Calculated properties

formula & symmetry & system & observed & method & result \\
\hline
Hf4NbPtBi2 & I4/mcm & - & - & DFT (r2SCAN) & density 14.02 g/cm³; energy above competing phases 42 meV/atom; cohesive energy 5.71 eV/atom; states at Fermi level 0.70 per eV per atom \\
zirconium oxide (ZrO) & C2/m, #12 & (010) slab & - & DFT (r2SCAN) & work function 2.52 eV \\
barium rhenium osmium silicide (BaReOs$_{3}$Si$_{4}$) & Cm, #8 & - & - & BEEF-vdW & formation energy -0.30 eV/atom \\
Ti4SiC2O & P63/mmc & - & - & DFT (r2SCAN) & volume 11.4 Å³/atom \\
BeAlSiO$_{3}$N & P2$_{1}$/m, #11 & - & - & DFT (r2SCAN) & volume 9.9 Å³/atom \\
(011)-oriented cotunnite HfO$_{2}$ surface & Pnma, #62 & - & - & DFT (r2SCAN) & surface energy 1.41 J/m2 \\
YAg3Te3 & R3m & - & - & G0W0 with spin-orbit coupling & theoretical band gap 0.78 eV \\
titanium rhenium nitride (TiRe$_{4}$N$_{3}$) & P$\bar{6}$m2, #187 & - & - & a search for other structures (r2SCAN, from learned potentials' guesses) & height above the crystal of the lowest other structure that a search finds 57 meV per atom \\
Zr10Al9C16 & P63/mmc & - & - & DFT (r2SCAN) & energy above competing phases 2 meV/atom; cohesive energy 6.73 eV/atom \\
α-VIr & Cmmm, #65 & - & - & DFT (r2SCAN) & shear modulus 132 GPa; Young's modulus 342 GPa \\
Pd$_{3}$PtZn$_{4}$ intermetallic & I4/mmm, #139 & (114) slab & - & DFT (r2SCAN) & surface energy 1.36 J/m2 \\
tantalum niobium oxide (Ta$_{6}$Nb$_{4}$O$_{7}$) & P4/mmm, #123 & - & - & DFT (r2SCAN) & density 11.54 g/cm³; energy above competing phases 42 meV/atom; cohesive energy 7.27 eV/atom; states at Fermi level 0.33 per eV per atom \\
copper cadmium zinc oxide (Cu$_{4}$CdZnO$_{8}$) & I$\bar{4}$, #82 & - & - & HSEsol & formation energy -0.66 eV/atom \\
spinel MgCr$_{2}$O$_{4}$ & - & - & volume = 10.32 Å³/atom (293 K, diffraction) & DFT (r2SCAN) & volume 10.3 Å³/atom \\
Ca4AuTe3 & Pm-3m & - & - & DFT (r2SCAN) & theoretical band gap 0.00 eV \\
NaLaAuBi intermetallic & F$\bar{4}$3m, #216 & - & - & r2SCAN+rVV10 & density 8.66 g/cm³; cohesive energy 3.69 eV/atom \\
Ag$_{2}$HgSiTe$_{4}$ & I$\bar{4}$, #82 & temperature: 300, bands: hse06, carriers: electrons, doping: 19 & - & AMSET without the carriers' screening of phonons (r2SCAN's bands fitted to HSE06's, with spin-orbit coupling) & Seebeck coefficient with 10¹⁹ electrons per cm³ at 300 K by AMSET -70 μV/K; peak power factor with electrons at 300 K by AMSET 3.4 μW/(cm K²); peak power factor with electrons at 300 K by AMSET along the best axis 3.5 μW/(cm K²); ratio of the best axis's peak power factor with electrons at 300 K by AMSET to the worst axis's at that doping 1.1; peak figure of merit with electrons at 300 K for an assumed lattice 0.09 \\
(11$\bar{2}$3)-oriented Mn$_{2}$SbTe surface & P$\bar{6}$m2, #187 & - & - & DFT (r2SCAN) & surface energy 0.51 J/m2 \\
lithium titanium nitride (LiTi$_{5}$N$_{6}$) & C2/m, #12 & - & - & DFT (PBEsol) & volume 9.1 Å³/atom \\
BaMgZnGa2N4 & P2/m & - & - & DFT-LDA & magnetic moment 0.00 μB/atom \\
Ruddlesden–Popper BaLa$_{2}$In$_{2}$O$_{7}$ & - & - & - & hybrid DFT (HSE06) & formation energy -2.61 eV/atom \\
Ta2Mo2O11 & C2/m & - & - & DFT (r2SCAN) & volume 13.3 Å³/atom \\
ordered GeSe$_{0.5}$S$_{0.5}$ & R3m, #160 & - & - & rev-vdW-DF2 & magnetic moment 0.00 μB/atom \\
CaCu2NiV2O8(OH)2 & P21 & - & - & DFT (r2SCAN) & largest atomic moment 1.62 μB; magnetisation 0.00 T; lead of parallel spins over the best other order -12.6 meV per magnetic atom \\
YBe$_{2}$(BO$_{3}$)$_{2}$(OH) & C2, #5 & - & - & r2SCAN+rVV10 & density 3.12 g/cm³; energy above competing phases 52 meV/atom; cohesive energy 6.46 eV/atom \\
Mg5Ga6O14 & P-1 & temperature: 300 & - & DFT (r2SCAN) & lattice thermal conductivity in its best direction at 300 K by the Boltzmann equation in r2SCAN 12.36 W/(m K); mean lattice thermal conductivity with one isotope of each element at 300 K by the Boltzmann equation in r2SCAN 11.55 W/(m K); share of the heat-carrying phonons' scattering that is by four-phonon collisions at 300 K by the Boltzmann equation in r2SCAN 3.8 %; free path beyond which half of the heat is carried at 300 K by the Boltzmann equation in r2SCAN 100.9 nm; lattice thermal conductivity along a at 300 K by the Boltzmann equation in r2SCAN 12.21 W/(m K); lattice thermal conductivity along b at 300 K by the Boltzmann equation in r2SCAN 10.20 W/(m K) \\
Ba3LaAlGeO8 & Pc & - & - & DFT (r2SCAN) & bulk modulus 82 GPa \\
rocksalt LuBi & - & - & - & r2SCAN+rVV10 & shear modulus 41 GPa; Young's modulus 101 GPa \\
CdGaAlSiAs$_{4}$ & I$\bar{4}$, #82 & - & - & r2SCANh & theoretical band gap 1.89 eV \\
Cs3NiO2(O2) & P-1 & - & - & r2SCAN+U & formation energy -1.21 eV/atom \\
Li$_{3}$NiIr$_{5}$Zn intermetallic & Cm, #8 & - & - & DFT (PBEsol) & volume 13.0 Å³/atom \\
(10$\bar{1}$0)-oriented Rb$_{2}$Na$_{2}$Sn$_{2}$Sb$_{2}$BrCl surface & P$\bar{3}$m1, #164 & - & - & r2SCAN+rVV10 & surface energy 0.47 J/m2 \\